First-principles data

We ran DFT (PBE) on orthorhombic PdSi and found that its lattice constant a is 5.616 Å, its b-axis lattice constant is 3.473 Å, its c-axis lattice parameter is 6.173 Å, its mass per unit volume is 7.420 g/cm3, its average nearest-neighbor distance is 2.456 Å and its minimum distance between any two atoms is 2.456 Å. Measurements on PdSi (Pnma) find a = 5.65, b = 3.4, c = 6.15 Å (powder, X-ray diffraction, on the paper's own axes) and a density of 7.69 g/cm³.
We ran DFT (PBE) on Ag4SSe (Amm2) and found that its lattice constant a is 7.917 Å, its b-axis lattice constant is 4.651 Å and its c-axis lattice parameter is 7.712 Å.